Computed values

1. MgZrN2 [I41/amd]: r2SCANh computed direct gap Eg^dir 1.62 eV, D_calc 5.24 g/cm3, energy above the convex hull of competing phases -123 meV atom⁻¹
2. Ho2O2Se [I4/mmm], (102) slab: r²SCAN surface energy per unit area 0.99 J/m2
3. potassium hexahydroxyplumbate (K2Pb(OH)6) [R-3]: r2SCAN+rVV10 E_form -1.31 eV/atom
4. HfZrC [C2/m], (100) slab: GGA-PBEsol WF 4.42 eV
5. Tm3Zr [P21/m]: r²SCAN D_calc 8.74 g/cm3, energy above the convex hull of competing phases 41 meV atom⁻¹, electronic density of states at the Fermi level N(EF) 0.86 per eV per atom
6. Cu2CdSiTeS3 [Cm], (110) slab: r²SCAN surface energy per unit area 0.45 J/m2
7. Sb2AsS2 [C2/m]: r2SCAN+rVV10 B0 34 GPa
8. Sb4Se3SI4 [Pm]: diffusion Monte Carlo on cohesion (with LDA's fixed nodes, against r2SCAN+rVV10) diffusion Monte Carlo correction to the cohesive energy -0.17 eV/atom
9. Sc2Pd [Fd-3m]: r²SCAN atomic volume 20.1 Å^3/atom
10. Mg3TeSe2 [Cc]: diffusion Monte Carlo on cohesion (with LDA's fixed nodes, against r2SCAN+rVV10) diffusion Monte Carlo correction to the cohesive energy -0.09 eV/atom
11. Mg3P2 [P-3m1]: diffusion Monte Carlo on cohesion (with LDA's fixed nodes) diffusion Monte Carlo cohesive energy 3.06 eV/atom
12. Sr2TeF2 [P-3m1], gap: HSE06, wavelength: 589, thickness: 500: r2SCAN with independent particles and HSE06's gap, at long wavelengths n(0) (IPA) 1.94, long-wavelength birefringence in the independent-particle approximation 0.054
13. Li2HgGeSe4 [I-42m]: derived from r2SCAN and from the RPA on formation and cohesion (on r2SCAN's orbitals) RPA formation energy minus that of the density functional 0.001 eV/atom
14. epsilon carbide (Fe3C), (11-21) slab: r²SCAN surface energy per unit area 2.20 J/m2
15. HgAl2Sb2O7 [R32]: r²SCAN net magnetization 0.00 μ_B/atom
16. K2TeS4 [C2/m]: r2SCAN+rVV10 net magnetization 0.00 μ_B/atom
17. NaAlP [C2/m], (001) slab: r²SCAN ionization potential 2.54 eV
18. Ba3P14 [P21/c]: HSE computed direct gap Eg^dir 2.56 eV
19. InSiS3 [I4/m]: r2SCAN+rVV10 atomic volume 26.2 Å^3/atom
20. yavapaiite-type BaGe(PO4)2 [C2/m]: r2SCAN0 atomic volume 12.9 Å^3/atom; vs measured: volume 12.95 Å³/atom (293 K, diffraction)
21. Y2MgO [R-3m]: GGA-PBEsol E_form -1.45 eV/atom
22. Ge2SeS [P21/m]: r2SCAN+rVV10 E_form -0.24 eV/atom
23. (NH4)2S5 [P21/c]: HSE computed direct gap Eg^dir 3.17 eV
24. MgAl2SiN4 [Pmn21]: r2SCAN+rVV10 shear modulus 122 GPa, E 305 GPa
25. Ca4Co2NiC5 [C2/m]: r²SCAN (remark: the magnetic order is undecided) maximum atomic magnetic moment μ_max 0.63 Bohr magnetons, saturation magnetisation μ_0M_s 0.05 T, abs(P(EF)) 16 %, E(lowest non-FM order) − E(FM) -3 meV per magnetic atom
26. InAlSb2 [P-4m2]: HSE computed band gap Eg 1.27 eV
27. ThAu2Cd [Fm-3m], (111) slab: r²SCAN surface energy per unit area 1.08 J/m2
28. CsK2AlO3 [C2/m]: HSE computed band gap Eg 4.51 eV
29. Ag6MgF12 [R-3]: r²SCAN maximum atomic magnetic moment μ_max 0.42 Bohr magnetons, saturation magnetisation μ_0M_s 0.17 T, abs(P(EF)) 100 %, E(lowest non-FM order) − E(FM) 7 meV per magnetic atom
30. Nb3Ga2 [P4/mbm]: r²SCAN atomic volume 16.7 Å^3/atom; vs measured: volume 16.77 Å³/atom (diffraction)
31. half-Heusler ScRhTe: the relaxation of a second structure type (r2SCAN) DFT band gap in the PbFCl-type structure 0.00 eV
32. SrNb2O6 [C2/c]: r²SCAN B0 112 GPa